First-principles data

formula & symmetry & method & result & experiment \\
\hline
RbBa$_{2}$P$_{5}$O$_{15}$ & #7 & GGA-PBE & ΔH$_{f}$ -2.46 eV per atom & - \\
CeB$_{6}$ & #221 & BLYP & effective isotropic shear modulus μ 119 GPa; polycrystalline Young's modulus E 285 GPa; Poisson's ratio (polycrystalline average) 0.202; elastic tensor component C$_{11}$ 451 GPa; elastic tensor component C$_{12}$ 13.8 GPa; elastic tensor component C$_{13}$ 13.8 GPa & C11 473 GPa (single crystal, 200 K, ultrasonic), C12 16 GPa (experiment of Lüthi et al. 1984) \\